DFT results

Cd₃VRhO₆ [No. 2]
functional: DFT (r2SCAN)
net spin moment: 0.18 μ_B/atom

zinc-blende GaAs [F-43m], +3% biaxial strain in the (001) plane
functional: MACE-MPA-0 (machine-learned potential)
average volume per atom: 24.3 Å^3/atom
measured: unstrained GaAs (F-43m): volume = 22.59 Å³/atom (diffraction)